Simulation summary

With DFT-PBEsol, we obtain for Ba4Zr3PbO12 in #229 (remark: doubtful: two programs disagree under PBEsol) a lowest zone-center optical phonon frequency (negative if imaginary) of -43.38 1/cm.
Calculations on Zr4Ag4Al3Ga in #44 with hybrid DFT (HSE06) yield a density of states N(E) averaged over approximately EF ± 0.4 eV of 0.497 states/eV per atom.
Calculations on Ca3ZnAl3Ga2 in #189 with DFT (LDA) (remark: doubtful: it includes the strain energy of another functional's geometry) yield a formation energy per atom of -0.4 eV atom⁻¹.
With DFT-PBEsol, we obtain for PdPtNi2Ge2 in #99 an elastic modulus C33 of 335.1 GPa, an elastic modulus C44 of 40.48 GPa, a directionally averaged bare plasma frequency of 3.354 eV, a ħω_p,ab of 3.510 eV, a bare c-axis plasma frequency ωp,c of 3.016 eV and a (ρλ)_avg over directions of 27.03 10⁻¹⁶ Ω m².
Calculations on CaSrMgMoO6 in F-43m with hybrid DFT (HSE06) yield a formation energy per atom of -2.6 eV atom⁻¹.
Calculations on dhcp Pd in P63/mmc with DFT-PBEsol yield an atomic volume of 15 Å³/atom. As measured, Pd (Fm-3m) has a volume of 14.71 Å³/atom (diffraction).
Calculations on Te4O9 in #148 with rVV10 yield a formation energy per atom of -1.1 eV atom⁻¹.
Calculations on Al2MoNi in #65 with SG4 yield a density of states N(E) averaged over approximately EF ± 0.4 eV of 0.626 states/eV per atom.
With GW (G0W0 from r2SCAN), we obtain for CsCaCO3F in #187 a calculated band gap of 7.0 eV.
Calculations on Co3Zn in #187 with HSE12 yield a magnetic moment of 1.4 Bohr magnetons per atom.
Calculations on LaAu4Zn in F-43m with PET-OMAD-S (machine-learned potential) yield an atomic volume of 20 Å³/atom.
Calculations on Ba2Cu3AgO4 in #12 with hybrid DFT (HSE06) yield a calculated direct band gap of 2.869 eV.
With hybrid DFT (HSE06), we obtain for Zr2MnB4 in #71 (remark: doubtful) a formation energy per atom of -0.5 eV atom⁻¹.
Calculations on InAl4SbAs4 in #160 with hybrid DFT (HSE06) yield a calculated direct band gap of 1.337 eV.
Calculations on Ba2ScO3F in #129 with DFT-PBEsol yield a hole effective mass (harmonic mean over directions) of 2.149 mₑ, a modulus of rigidity (Hill average) of 43.07 GPa, a Young's modulus E in the Hill approximation of 111.9 GPa, an elastic modulus C11 of 163.5 GPa and an elastic modulus C12 of 65.42 GPa.
With WC, we obtain for CaAs2S3O in Cm (remark: doubtful: it includes the strain energy of another functional's geometry) a formation energy per atom of -0.9 eV atom⁻¹.